compound & space group & system & theory & remark & result & expt. \\
\hline
orthorhombic AuSn8Sb & C222, no. 21 & +1.5% (010) biaxial strain & PBEsol & - & near-Fermi-level density of states (DOS, window half-width ≈ 0.2 eV) 0.484 states/eV per atom & - \\
silicon-II & - & ε_[110] = +2.4%, uniaxial & r²SCAN & - & lowest zone-center optical phonon frequency (negative if imaginary) 119.5 cm-1 & - \\
MoSSe & - & two-dimensional structure, -0.8% in-plane uniaxial strain perpendicular to the shortest lattice vector & PBE & doubtful & reciprocal of the direction-averaged inverse hole effective mass 0.667 mₑ & - \\
orthorhombic ordered Ta0.5Nb0.5N & Imm2, no. 44 & ε_[001] = +2%, uniaxial & MACE-MPA-0 (machine-learned potential) & - & average volume per atom 11.0 Å3/atom & - \\
monoclinic Ge3C5 & Cm, no. 8 & at 3 GPa & GFN1-xTB (tight binding) & - & calculated band gap 0.00 eV & - \\
GaAl2Bi3 & Imm2 & on the lattice of GaAl2Sb3 & r²SCAN & - & mean NN distance 2.668 Å; ⟨dNN⟩ (Bi site, 4-fold coordination) 2.671 Å & - \\
H4MgCdO4 & - & two-dimensional structure, +1% equibiaxial in-plane strain & LDA & - & calculated minimum direct energy gap 2.624 eV & - \\
rhombohedral Pd3NiTe4 & R3m, no. 160 & - & SevenNet-l3i5 (machine-learned potential) & doubtful: it includes the strain energy of another functional's geometry & formation energy per atom -0.26 eV per atom & - \\
LiBiO3 & R-3c & - & HSE06+D3(BJ) & - & calculated band gap 1.71 eV & LiBiO3 (Pccn): optical gap = 1.63 eV (diffuse reflectance) \\
H-LaBO3 & P21/m & - & PBE & - & ⟨dNN⟩ (B site, 3-fold coordination) 1.383 Å & - \\
orthorhombic BaBiO2Cl & Cmcm, no. 63 & using the PbBiO2Cl cell parameters & PBEsol & - & calculated minimum direct energy gap 3.361 eV & unstrained BaBiO2Cl (Cmcm): band gap = 3.71 eV (powder, UV-vis diffuse reflectance) \\
AuAgSn3 & C2 & - & PBEsol & - & formation energy per atom -0.06 eV per atom & - \\
trigonal Lu2ScZn9 & P-3m1, no. 164 & - & PBE & - & near-Fermi-level density of states (DOS, window half-width ≈ 0.4 eV) 0.675 states/eV per atom & - \\
trigonal VW2Mo3C6 & P3m1, no. 156 & - & r²SCAN & - & theoretical density 10.53 g/cm^3; mean NN distance 2.177 Å; a 2.906 Å; c lattice constant 16.80 Å; ⟨dNN⟩ (V site, 6-fold coordination) 2.150 Å & - \\
rhombohedral CdSnSTe & R3m, no. 160 & - & r²SCAN & - & formation energy per atom -0.40 eV per atom & - \\
half-Heusler HfNiSn & F-43m & - & LDA & - & calculated minimum direct energy gap 1.076 eV & - \\
trigonal In2GaAs3 & P3m1, no. 156 & - & PBEsol & without LO-TO splitting & maximum zone-center phonon frequency (no LO-TO splitting) 247 cm-1 & - \\
monoclinic B6N5As & Cm, no. 8 & - & r²SCAN & - & compression modulus 293 GPa & - \\
TiGeSi4N8 & F-43m & - & PBEsol & without LO-TO splitting & maximum zone-center phonon frequency (no LO-TO splitting) 951 cm-1 & - \\
hexagonal LuFeO3 & P63cm, no. 185 & - & RPBE & - & near-Fermi-level density of states (DOS, window half-width ≈ 0.4 eV) 0.416 states/eV per atom; near-EF spin polarization 4.95 %; largest on-site spin moment 3.759 μ_B & ordered moment = 2.84 μB (for Fe, 6 K, neutron diffraction) \\
tetragonal Bi2RuAlO6 & P4/mmm, no. 123 & - & PET-OMat-S (machine-learned potential) & - & average volume per atom 11.7 Å3/atom & - \\
rhombohedral Mg2SnGeO6 & R3, no. 146 & +1% (11-20) biaxial strain & PBE & - & c lattice constant 13.94 Å; theoretical density 5.150 g/cm^3; mean NN distance 1.981 Å; shortest center-to-vertex distance in the O coordination polyhedron 1.899 Å; maximum first-shell O–neighbour separation r_max 2.202 Å; lattice strain perpendicular to the (11-20) planes -0.691 % & - \\
O3-NaCoO2 & R-3m & at 5 GPa & PBE & - & volumetric change -3.331 % & - \\
orthorhombic GaAl2P3 & Cmc21, no. 36 & ordered, space group Cmc21, 33% unlike pairs & r²SCAN & doubtful: it includes the strain energy of another functional's geometry & ΔE relative to the Cm configuration -0.518 meV/atom & - \\
monoclinic KLuAg8Sb4 & C2/m, no. 12 & at 1.5 GPa & PBE & - & near-Fermi-level density of states (DOS, window half-width ≈ 0.4 eV) 0.202 states/eV per atom & - \\
anhydrite (CaSO4) & Cmcm & +0.8% uniaxial strain along [100] & r²SCAN & - & maximum first-shell S–neighbour separation r_max 1.476 Å; strain averaged over the two transverse directions -0.106 % & - \\
tetragonal SrFeO2 & P4/mmm, no. 123 & - & PBEsol & without LO-TO splitting & maximum zone-center phonon frequency (no LO-TO splitting) 500 cm-1 & - \\
cubic KSb2 & Fd-3m, no. 227 & - & LAK & - & average volume per atom 33.8 Å3/atom & - \\
orthorhombic GaAl2As3 & Imm2, no. 44 & ε_[100] = -3.6%, uniaxial & GFN1-xTB (tight binding) & - & average volume per atom 22.1 Å3/atom & - \\
tetragonal ordered Hf0.75Zr0.25O2 & P-42m, no. 111 & ε_[001] = -3%, uniaxial & PBEsol & without LO-TO splitting & maximum zone-center phonon frequency (no LO-TO splitting) 708 cm-1 & - \\
Ge3Si3N8 & Pm & at 2 GPa & PBEsol & - & electron effective mass m* 0.38 mₑ & - \\
monoclinic silica & C2/c, no. 15 & - & PBEsol & - & electron effective mass m* 1.04 mₑ & SiO2 (amorphous): electron mass = 0.5 m_e (film, tunnelling effective mass, thermally grown thin oxide, Fowler-Nordheim tunnelling) \\